| formula | space group | method | result | observed |
|---|---|---|---|---|
| orthorhombic FLa$_{2}$O$_{3}$ | Pmm2, orthorhombic | PET-MAD, harmonic (on a structure that the potential relaxed and DFT didn't) | wavenumber of the lowest-lying q = 0 optical phonon computed with an ML potential (negative for an unstable mode) -9 cm^-1; highest Γ-point phonon frequency without LO-TO splitting (machine-learning potential) 846 cm^-1; lowest cell-doubling zone-boundary phonon frequency (MLIP, imaginary modes shown as negative) -32 cm^-1; imaginary soft-mode frequency from an ML potential (most negative value, 0 if none) -32 cm^-1; highest phonon wavenumber calculated with a machine-learning force field 881 cm^-1 | - |
| rhombohedral LaO$_{3}$Ti | R-3c, rhombohedral | a learned potential, harmonic, on a structure that the potential relaxed and DFT didn't | wavenumber of the lowest-lying q = 0 optical phonon computed with an ML potential (negative for an unstable mode) 56 cm^-1; highest Γ-point phonon frequency without LO-TO splitting (machine-learning potential) 699 cm^-1; lowest cell-doubling zone-boundary phonon frequency (MLIP, imaginary modes shown as negative) -40 cm^-1; imaginary soft-mode frequency from an ML potential (most negative value, 0 if none) -51 cm^-1; highest phonon wavenumber calculated with a machine-learning force field 699 cm^-1 | LaO3Ti (Pnma): highest zone-centre phonon 655 cm⁻¹ (300 K, polarized micro-Raman) |
| monoclinic CdCl$_{4}$Li$_{2}$ | P2$_{1}$/m, monoclinic | a learned potential, harmonic, on a structure that the potential relaxed and DFT didn't | wavenumber of the lowest-lying q = 0 optical phonon computed with an ML potential (negative for an unstable mode) 53 cm^-1; highest Γ-point phonon frequency without LO-TO splitting (machine-learning potential) 431 cm^-1; lowest cell-doubling zone-boundary phonon frequency (MLIP, imaginary modes shown as negative) 14 cm^-1; imaginary soft-mode frequency from an ML potential (most negative value, 0 if none) 0 cm^-1; highest phonon wavenumber calculated with a machine-learning force field 472 cm^-1; average vibrational frequency calculated with a machine-learned force field 182 cm^-1 | - |
| Ag3Sb | Cmcm | PET-MAD, harmonic (on a structure that the potential relaxed and DFT didn't) | wavenumber of the lowest-lying q = 0 optical phonon computed with an ML potential (negative for an unstable mode) 38 cm^-1; highest Γ-point phonon frequency without LO-TO splitting (machine-learning potential) 151 cm^-1; lowest cell-doubling zone-boundary phonon frequency (MLIP, imaginary modes shown as negative) 14 cm^-1; imaginary soft-mode frequency from an ML potential (most negative value, 0 if none) 0 cm^-1; highest phonon wavenumber calculated with a machine-learning force field 152 cm^-1; average vibrational frequency calculated with a machine-learned force field 92 cm^-1 | - |
| SiAs2S5 | P-421m | PET-MAD, harmonic (on a structure that the potential relaxed and DFT didn't) | wavenumber of the lowest-lying q = 0 optical phonon computed with an ML potential (negative for an unstable mode) -57 cm^-1; highest Γ-point phonon frequency without LO-TO splitting (machine-learning potential) 594 cm^-1; lowest cell-doubling zone-boundary phonon frequency (MLIP, imaginary modes shown as negative) -59 cm^-1; imaginary soft-mode frequency from an ML potential (most negative value, 0 if none) -59 cm^-1; highest phonon wavenumber calculated with a machine-learning force field 604 cm^-1 | - |
| tetragonal Ba$_{7}$Fe$_{2}$O$_{10}$ | I4/mmm, tetragonal | PET-OMat, harmonic, on a structure that the potential relaxed and DFT didn't | wavenumber of the lowest-lying q = 0 optical phonon computed with an ML potential (negative for an unstable mode) 31 cm^-1; highest Γ-point phonon frequency without LO-TO splitting (machine-learning potential) 583 cm^-1; lowest cell-doubling zone-boundary phonon frequency (MLIP, imaginary modes shown as negative) 18 cm^-1; imaginary soft-mode frequency from an ML potential (most negative value, 0 if none) 0 cm^-1; highest phonon wavenumber calculated with a machine-learning force field 627 cm^-1; average vibrational frequency calculated with a machine-learned force field 208 cm^-1 | - |
| monoclinic Cl$_{6}$KRbSr$_{2}$ | Cm, monoclinic | a learned potential, harmonic, on a structure that the potential relaxed and DFT didn't | wavenumber of the lowest-lying q = 0 optical phonon computed with an ML potential (negative for an unstable mode) 16 cm^-1; highest Γ-point phonon frequency without LO-TO splitting (machine-learning potential) 248 cm^-1; lowest cell-doubling zone-boundary phonon frequency (MLIP, imaginary modes shown as negative) -17 cm^-1; imaginary soft-mode frequency from an ML potential (most negative value, 0 if none) -17 cm^-1; highest phonon wavenumber calculated with a machine-learning force field 278 cm^-1 | - |
| Li2ZnO2 | Cm | a learned potential, harmonic, on a structure that the potential relaxed and DFT didn't | wavenumber of the lowest-lying q = 0 optical phonon computed with an ML potential (negative for an unstable mode) 128 cm^-1; highest Γ-point phonon frequency without LO-TO splitting (machine-learning potential) 656 cm^-1; lowest cell-doubling zone-boundary phonon frequency (MLIP, imaginary modes shown as negative) 74 cm^-1; imaginary soft-mode frequency from an ML potential (most negative value, 0 if none) 0 cm^-1; highest phonon wavenumber calculated with a machine-learning force field 744 cm^-1; average vibrational frequency calculated with a machine-learned force field 391 cm^-1 | - |
| monoclinic BGdO$_{3}$ | P2$_{1}$/m, monoclinic | a learned potential, harmonic, on a structure that the potential relaxed and DFT didn't | wavenumber of the lowest-lying q = 0 optical phonon computed with an ML potential (negative for an unstable mode) -84 cm^-1; highest Γ-point phonon frequency without LO-TO splitting (machine-learning potential) 1314 cm^-1; lowest cell-doubling zone-boundary phonon frequency (MLIP, imaginary modes shown as negative) -111 cm^-1; imaginary soft-mode frequency from an ML potential (most negative value, 0 if none) -111 cm^-1; highest phonon wavenumber calculated with a machine-learning force field 1401 cm^-1 | - |
| monoclinic Ba$_{3}$O$_{9}$SrTa$_{2}$ | Cm, monoclinic | a learned potential, harmonic, on a structure that the potential relaxed and DFT didn't | wavenumber of the lowest-lying q = 0 optical phonon computed with an ML potential (negative for an unstable mode) -49 cm^-1; highest Γ-point phonon frequency without LO-TO splitting (machine-learning potential) 847 cm^-1; lowest cell-doubling zone-boundary phonon frequency (MLIP, imaginary modes shown as negative) -88 cm^-1; imaginary soft-mode frequency from an ML potential (most negative value, 0 if none) -88 cm^-1; highest phonon wavenumber calculated with a machine-learning force field 859 cm^-1 | - |
| RbLi6Se3 | P-3m1 | PET-MAD, harmonic (on a structure that the potential relaxed and DFT didn't) | wavenumber of the lowest-lying q = 0 optical phonon computed with an ML potential (negative for an unstable mode) 10 cm^-1; highest Γ-point phonon frequency without LO-TO splitting (machine-learning potential) 394 cm^-1; lowest cell-doubling zone-boundary phonon frequency (MLIP, imaginary modes shown as negative) 5 cm^-1; imaginary soft-mode frequency from an ML potential (most negative value, 0 if none) 0 cm^-1; highest phonon wavenumber calculated with a machine-learning force field 448 cm^-1; average vibrational frequency calculated with a machine-learned force field 224 cm^-1 | - |
| Co3Ni2Zn | P4/mmm | PET-OMat, harmonic, on a structure that the potential relaxed and DFT didn't | wavenumber of the lowest-lying q = 0 optical phonon computed with an ML potential (negative for an unstable mode) 107 cm^-1; highest Γ-point phonon frequency without LO-TO splitting (machine-learning potential) 254 cm^-1; lowest cell-doubling zone-boundary phonon frequency (MLIP, imaginary modes shown as negative) 52 cm^-1; imaginary soft-mode frequency from an ML potential (most negative value, 0 if none) 0 cm^-1; highest phonon wavenumber calculated with a machine-learning force field 272 cm^-1; average vibrational frequency calculated with a machine-learned force field 185 cm^-1 | - |
| ZrNb2Te6 | P-31m | PET-OMat, harmonic (on a structure that the potential relaxed and DFT didn't) | wavenumber of the lowest-lying q = 0 optical phonon computed with an ML potential (negative for an unstable mode) 73 cm^-1; highest Γ-point phonon frequency without LO-TO splitting (machine-learning potential) 242 cm^-1; lowest cell-doubling zone-boundary phonon frequency (MLIP, imaginary modes shown as negative) 15 cm^-1; imaginary soft-mode frequency from an ML potential (most negative value, 0 if none) 0 cm^-1; highest phonon wavenumber calculated with a machine-learning force field 246 cm^-1; average vibrational frequency calculated with a machine-learned force field 120 cm^-1 | - |
| KNi2O4 | R-3m | PET-OMat, harmonic (on a structure that the potential relaxed and DFT didn't) | wavenumber of the lowest-lying q = 0 optical phonon computed with an ML potential (negative for an unstable mode) 188 cm^-1; highest Γ-point phonon frequency without LO-TO splitting (machine-learning potential) 601 cm^-1; lowest cell-doubling zone-boundary phonon frequency (MLIP, imaginary modes shown as negative) 73 cm^-1; imaginary soft-mode frequency from an ML potential (most negative value, 0 if none) 0 cm^-1; highest phonon wavenumber calculated with a machine-learning force field 613 cm^-1; average vibrational frequency calculated with a machine-learned force field 364 cm^-1 | - |
| LaN | Fm-3m | PET-MAD, harmonic (on a structure that the potential relaxed and DFT didn't) | wavenumber of the lowest-lying q = 0 optical phonon computed with an ML potential (negative for an unstable mode) 149 cm^-1; highest Γ-point phonon frequency without LO-TO splitting (machine-learning potential) 149 cm^-1; lowest cell-doubling zone-boundary phonon frequency (MLIP, imaginary modes shown as negative) 83 cm^-1; imaginary soft-mode frequency from an ML potential (most negative value, 0 if none) 0 cm^-1; highest phonon wavenumber calculated with a machine-learning force field 467 cm^-1; average vibrational frequency calculated with a machine-learned force field 205 cm^-1 | - |
| orthorhombic Ag$_{3}$Cl$_{2}$Cs$_{4}$InTe$_{4}$ | C222, orthorhombic | PET-MAD, harmonic (on a structure that the potential relaxed and DFT didn't) | wavenumber of the lowest-lying q = 0 optical phonon computed with an ML potential (negative for an unstable mode) 18 cm^-1; highest Γ-point phonon frequency without LO-TO splitting (machine-learning potential) 168 cm^-1; lowest cell-doubling zone-boundary phonon frequency (MLIP, imaginary modes shown as negative) 6 cm^-1; imaginary soft-mode frequency from an ML potential (most negative value, 0 if none) 0 cm^-1; highest phonon wavenumber calculated with a machine-learning force field 171 cm^-1; average vibrational frequency calculated with a machine-learned force field 70 cm^-1 | - |